Calculations on lithium aluminum diselenide in P-3m1, #164 (lattice fixed to that of LiAlS₂) with r2SCAN+D3(BJ) yield a computed Eg of 2.23 eV. When unstrained LiAlSe2 (Pna21) is measured, the band gap is 3.6 eV (powder, optical band gap).
Calculations on barium hexafluorostannate in R-3m, #166 with GGA-PBEsol yield a computed Eg of 4.92 eV.